Computed values

formula, symmetry, case, functional, remark, result, lab value
cubic ordered Zr₀.₅Ti₀.₅Zn, Fm3̄m, -, r2SCAN, -, modulus of rigidity (G) 53 GPa; Young's modulus (Y) 137 GPa, -
monoclinic Cu₂CdSiSe₃S, Cm, -, strained cells' stresses (r2SCAN), -, longitudinal modulus used as AMSET input 107 GPa, -
orthorhombic Li₂Cd₅O₅, Amm2, (106) surface plane, r2SCAN, -, surface energy per unit area 0.94 J/m², -
orthorhombic AlSiCN, Pmn2₁, temperature: 300, r2SCAN, -, "lattice thermal conductivity along the most conductive direction at 300 K (BTE, r2SCAN) 294.27 W/(m K); average LTC at 300 K excluding isotope scattering, from r2SCAN Boltzmann transport calculations 262.08 W/(m K); 4-phonon to total scattering rate ratio for heat-carrying modes (phonon BTE, r2SCAN, 300 K) 1.6 %; phonon mean-free-path at a normalised accumulated thermal conductivity of 0.5 at 300 K (Peierls–Boltzmann equation, r²SCAN) 441.7 nm; BTE-calculated LTC along the a axis at 300 K using r2SCAN 294.27 W/(m K); lattice thermal conductivity along the b axis at 300 K (BTE, r2SCAN) 237.48 W/(m K)", -
Cu2InAlSeS3, P1, -, HSE06, -, calculated min. direct gap 1.88 eV, -
trigonal Al₂CS, P3̄m1, "temperature: 900, bands: hse06, carriers: holes, doping: 19", "AMSET without the carriers' screening of phonons (r2SCAN's bands fitted to HSE06's, with spin-orbit coupling)", -, "Seebeck coefficient calculated with AMSET at 900 K and a hole concentration of 10¹⁹ cm⁻³ 577 μV K⁻¹; AMSET power factor S²σ at optimal hole doping at 900 K 11.5 μW/(cm K²); (S²σ)_max for hole doping along the highest-PF axis (AMSET, T = 900 K) 17.1 μW/(cm K²); AMSET peak σS² along the most favorable axis divided by σS² along the least favorable axis at equal p-type doping and 900 K 83.3; figure of merit zT at 900 K and optimal hole doping, using an assumed value of κl 0.72", -
hexagonal WRu₃, P6₃/mmc, -, r2SCAN, -, volume per atom 14.1 Å³/atom, -
MgO, Fm-3m, -, r2SCAN, without LO-TO splitting, highest Γ-point phonon frequency 399 1/cm, "highest zone-centre phonon 396 cm⁻¹ (rocksalt, single crystal, 300 K, infrared spectroscopic ellipsometry)"
orthorhombic AgCNO, Cmcm, -, the Bethe-Salpeter equation for an X-ray absorption spectrum (on r2SCAN's bands), -, BSE absorption cross-section at the first C K-edge peak 6.90 Mb, -
orthorhombic Sc₂BiTe, Pbcm, (230) surface plane, r2SCAN, -, surface energy per unit area 0.82 J/m², -
monoclinic Hf₅TiC₆, C2/m, -, r2SCAN, -, volume per atom 12.1 Å³/atom, -
tetragonal Pd₈Sn₂Ge, P4/mmm, (102) surface plane, r2SCAN, -, electron work function 4.38 eV, -
rhombohedral LuInO₃, R3̄, -, DD-RSH-CAM with spin-orbit coupling, -, "calculated DD-RSH-CAM direct–fundamental gap difference Eg,dir − Eg 0.16 eV", -
dimorphite (tetraarsenic trisulfide), -, (010) surface plane, r2SCAN+rVV10, -, surface energy per unit area 0.15 J/m², -
rhombohedral CdZnTeS, R3m, (011̄5) surface plane, r2SCAN, may be polar, surface energy per unit area 0.52 J/m², -
orthorhombic mercury(II) hydroxide fluoride (Hg(OH)F), P2₁2₁2₁, -, "strained cells' levels (r2SCAN, without spin-orbit coupling)", -, hole deformation potential 2.6 eV, -